{"formula": "PbCd11(CN2)12", "sg": "C2/m", "xc": "B3LYP", "calculated E_gap [eV]": 3.87}
{"formula": "Ba₃SbBO₃", "sg": "#194", "xc": "HSE06", "calculated E_gap [eV]": 2.35}
{"formula": "La16Ni7TiIr8O48", "sg": "P-1", "xc": "r2SCAN+U", "calculated E_gap [eV]": 0.00}
{"formula": "BaZnSnS₄", "sg": "#43", "xc": "HSE06", "calculated E_gap [eV]": 3.40, "experiment": "band gap = 3.25 eV (orthorhombic)"}
{"formula": "tetragonal BaMoO₄", "case": "start: r²SCAN", "xc": "GW (G0W0 from r2SCAN)", "calculated E_gap [eV]": 6.61, "experiment": "band gap = 4.43 eV (Urbach fit of absorption edge)"}
{"formula": "SbAsS₃", "sg": "#62", "xc": "HSE06", "calculated E_gap [eV]": 1.96, "experiment": "SbAsS3 (amorphous): optical gap = 1.87 eV (film, 298 K, indirect allowed Tauc fit, after 532 nm laser illumination, optical transmission)"}
{"formula": "HfCuGe", "sg": "#139", "xc": "r²SCAN", "calculated E_gap [eV]": 0.00}
{"formula": "ScMoO₄", "sg": "#60", "xc": "PBE0", "calculated E_gap [eV]": 2.21}
{"formula": "zinc blende GaSb", "sg": "#216", "xc": "r²SCAN", "calculated E_gap [eV]": 0.39, "experiment": "band gap = 0.81 eV (zincblende, 4 K)"}
{"formula": "Ho5V2O12", "sg": "C2/m", "xc": "HSE06", "remark": "4f levels left out", "calculated E_gap [eV]": 1.59}
{"formula": "LiSbSe₂", "sg": "#141", "xc": "HSE06", "calculated E_gap [eV]": 0.00}
{"formula": "CaReN3", "sg": "C2/c", "xc": "HSE06", "calculated E_gap [eV]": 2.83}
{"formula": "LaSm₃O₆", "sg": "#8", "xc": "HSE06", "remark": "4f levels left out", "calculated E_gap [eV]": 5.17}
{"formula": "Ca16FeSi7O32", "sg": "P1", "xc": "r2SCAN0", "calculated E_gap [eV]": 3.43}
{"formula": "Sr₂ThO₄", "sg": "#55", "case": "spin polarisation off", "xc": "r2SCAN+rVV10", "calculated E_gap [eV]": 3.86}
{"formula": "MgZnTe2", "sg": "P-4m2", "xc": "r²SCAN", "calculated E_gap [eV]": 2.10}
{"formula": "Sc4Sb2O", "sg": "I4/mmm", "xc": "r2SCAN+rVV10", "calculated E_gap [eV]": 0.00}
{"formula": "Be8Cd8Ge16BiP31", "sg": "P1", "xc": "r2SCANh", "calculated E_gap [eV]": 1.54}
{"formula": "Sc2MoO6", "sg": "P321", "xc": "HSE06", "calculated E_gap [eV]": 3.66}
{"formula": "Ag5BiO4", "sg": "P21/c", "xc": "HSE06", "calculated E_gap [eV]": 2.59}
{"formula": "Y₇HfSi₈O₂₈", "sg": "#1", "xc": "HSE06", "calculated E_gap [eV]": 1.10}
{"formula": "NiV9O15", "sg": "P-1", "xc": "HSE06", "calculated E_gap [eV]": 0.08}
{"formula": "Ag₂MgSiS₄", "sg": "#31", "xc": "r²SCAN", "calculated E_gap [eV]": 2.16}
{"formula": "Y₇Te₂", "sg": "#62", "xc": "r2SCAN+rVV10", "calculated E_gap [eV]": 0.00}
{"formula": "Sr₁₁CaLu₂₄O₄₈", "sg": "#44", "xc": "HSE06", "calculated E_gap [eV]": 4.71}
{"formula": "Ag8Mg3PtGa4F28", "sg": "P1", "xc": "HSE06", "calculated E_gap [eV]": 2.64}
{"formula": "CaPb₂Br₆", "sg": "#166", "xc": "G0W0 with spin-orbit coupling", "calculated E_gap [eV]": 3.87}
{"formula": "LiTaO2", "sg": "P63/mmc", "xc": "DD-r2SCANH with spin-orbit coupling", "calculated E_gap [eV]": 2.66}
{"formula": "Ag₂GeSeS₂", "sg": "#9", "xc": "r2SCAN+rVV10", "calculated E_gap [eV]": 0.69}
{"formula": "Zn2GeTe4", "sg": "I-4", "xc": "HSE06", "calculated E_gap [eV]": 0.96}
{"formula": "Ag2HgSnSe4", "sg": "Pmn21", "case": "start: HSE06", "xc": "GW (G0W0 from HSE06)", "calculated E_gap [eV]": 0.61}
{"formula": "Na₆GaAs₃", "sg": "#14", "xc": "r2SCAN+rVV10", "calculated E_gap [eV]": 0.94}